Calculated properties

formula & symmetry & expt. & functional & atomic volume [A^3/atom] \\
\hline
C$_8$Sn$_2$Ti$_7$V$_2$ & R-3m, no. 166 & - & DFT-r2SCAN & 11.7 \\
MgAlBO4 & P21/m & MgAlBO4 (Pnma): volume 8.66 Å³/atom (diffraction) & DFT-r2SCAN & 8.6 \\